First-principles data

When Na6CSe (P-6m2) is calculated with MACE-MPA-0 (machine-learned potential), the volume is 23.3 Å³/atom.

We ran DFT (PBE) on Ba2ZrTiO6 (Pmm2) (+3% biaxial strain in the (001) plane) and found that its volume is 14.8 Å³/atom.

We ran PBE+D3(BJ) on Zn2AsI (R3m) and found that its volume is 26.9 Å³/atom.

We ran SevenNet-0 (machine-learned potential) on laffittite (AgHgAsS3) and found that its volume is 24.0 Å³/atom. Experiment gives AgHgAsS3 (Cc) a volume of 21.86 Å³/atom (diffraction).